First-principles data

At the rev-vdW-DF2 level, rock-salt titanium(III) nitride [No. 225] (+0.75% [111] uniaxial strain) shows a cell volume per atom of 9.5 Å^3/atom. Experimentally, unstrained TiN (Fm-3m) has a volume of 9.49 Å³/atom (diffraction).
At the MACE-MPA-0 (machine-learned potential) level, GaIn2ScO6 [No. 146] (remark: without LO-TO splitting) shows a maximum zone-center phonon frequency (no LO-TO splitting) of 598 cm-1.
At the r2SCAN+rVV10 level, Ga2B2N3As [No. 25] (under an applied pressure of 1 GPa) shows a harmonic mean of the directional hole effective masses of 1.262 m_e.
At the PBE level, PbFe2SrO6 [No. 123] shows a cell length a of 3.869 Å, a unit-cell parameter c of 7.748 Å, a crystal density of 7.194 g cm⁻³ and an average distance from each atom to its closest neighbor of 2.091 Å.
According to revPBE, tungsten monocarbide [No. 216] (remark: doubtful: it includes the strain energy of another functional's geometry) has an energy relative to the WC-type phase of 660.8 meV atom⁻¹.
According to r2SCAN, IrLaSi3 [No. 107] ((001) biaxial strain, ε∥ = -3%, ε⊥ = 0) (remark: without LO-TO splitting) has a maximum zone-center phonon frequency (no LO-TO splitting) of 411 cm-1.
At the PBEsol level, Cr2Y2O3S3 [No. 115] (at the lattice parameters of Y2Ti2O3S3) shows an average distance from each atom to its closest neighbor of 2.187 Å and a mean bond length between the Cr site and its 5 nearest neighbours of 2.091 Å.
At the mBJ level, ordered Mg0.375Cd0.625O [No. 156] shows an average electron effective mass of 0.48 m_e.
At the PBE+D3 level, MgAlCH [P4/mmm] (remark: without LO-TO splitting) shows a maximum zone-center phonon frequency (no LO-TO splitting) of 887 cm-1.
According to r2SCAN, LiH2OCl [No. 63] ((100) biaxial strain, ε∥ = +1.5%, ε⊥ = 0) has an average electron effective mass of 0.47 m_e.
According to PBE, a two-dimensional (2D) nanosheet of CoC2N2S2 (uniaxially strained in-plane by +3%, normal to a shortest lattice vector) has a work function of 4.94 eV.
According to PET-OMAD-S (machine-learned potential), AlHfC2 [No. 123] has an elastic constant C44 of 73.20 GPa, a Hill-averaged Poisson ratio of 0.280, a longitudinal wave speed cL in a polycrystal of 6.505 km s⁻¹, a shear sound speed (polycrystalline) of 3.594 km s⁻¹ and a θD from elastic constants of 532.0 K.
According to PET-MAD-S 1.6 (machine-learned potential), rock-salt TaC [Fm-3m] has a G_Hill of 140.9 GPa, a Young's modulus E in the Hill approximation of 357.1 GPa, an elastic constant C11 of 619.8 GPa, an elastic constant C12 of 73.62 GPa, an elastic constant C44 of 87.42 GPa and a Hill-averaged Poisson ratio of 0.267. Measurements on it find a shear modulus of 216 GPa (room-temperature experiment of Brown et al. 1966), a Young's modulus of 540 GPa, a C11 of 595 GPa (B1, single crystal, ultrasonics), a C12 of 150 GPa (B1, single crystal, neutron data), a C44 of 153 GPa (B1, single crystal, ultrasonics) and a Poisson's ratio of 0.25.
According to PET-OMAD-S (machine-learned potential), AlZnLuC2 [No. 115] has a compression modulus of 134 GPa.
According to PET-OMAD-S (machine-learned potential), GaIn2PSb2 [No. 119] ([001] axis strained by +2%, remaining dimensions unchanged) (remark: without LO-TO splitting) has a maximum zone-center phonon frequency (no LO-TO splitting) of 276 cm-1.
At the PBE level, tungstic oxide [No. 129] (-1.5% equibiaxial strain in (110)) shows a cell length a of 5.332 Å, a unit-cell parameter c of 3.924 Å, a crystal density of 6.902 g cm⁻³, an average distance from each atom to its closest neighbor of 1.836 Å, a shortest bond length from O to its first coordination sphere of 1.771 Å and a longest O–neighbour distance in the first coordination sphere of 1.918 Å. In experiments on unstrained WO3 (P21/c), the density is 7.16 g/cm³ (specific gravity). In experiments on unstrained WO3 (tetragonal, P4/nmm), a = 5.25, c = 3.915 Å (above 700 °C).